[DFT-PBE] ordered Hg₀.₅Zn₀.₅Se₀.₅Te₀.₅ (R3m), +2.4% biaxial strain in the (0001) plane: volume = 30.9 Å^3/atom
[Stillinger-Weber (force field)] Cd3ZnSSe3 (Pm), +2.4% biaxial strain in the (001) plane: volume = 26.5 Å^3/atom
[DFT-PBE] cubic germanium selenide: volume = 22.6 Å^3/atom [experiment: GeSe (Pnma): volume 22.91 Å³/atom (diffraction)]
[DFT-PBEsol] triple perovskite barium cobalt tantalate: volume = 13.3 Å^3/atom
[SevenNet-0 (machine-learned potential)] ZrWC₂ (P-6m2), +2.4% uniaxial strain along [1-100]: volume = 12.0 Å^3/atom
[PBE+D3(BJ)] TiCl4 (P2/c): volume = 24.8 Å^3/atom [experiment: TiCl4 (P21/c): volume 29.62 Å³/atom (150 K, diffraction)]
[PBE+U] manganese orthotellurate (R-3): volume = 12.6 Å^3/atom [experiment: volume 12.11 Å³/atom (293 K, diffraction)]
[DFT-PBEsol] Ti₂MoN₃ (P-3m1), at 3 GPa: volume = 9.4 Å^3/atom
[MS2] PdBi (P6₃/mmc): volume = 22.1 Å^3/atom [experiment: volume 22.04 Å³/atom (diffraction)]
[PET-OMat-S (machine-learned potential)] copper gallium sulfide (P3m1), +1% biaxial strain in the (0001) plane: volume = 19.7 Å^3/atom [experiment: unstrained CuGaS2 (I-42d): volume 18.75 Å³/atom (diffraction)]
[EAM (force field)] fcc aluminum, -1% uniaxial strain along [111]: volume = 16.3 Å^3/atom [experiment: unstrained Al (Fm-3m): volume 16.41 Å³/atom (diffraction)]
[DFT-PBEsol] Pt₂ZnCoO₄ (P2/m): volume = 10.6 Å^3/atom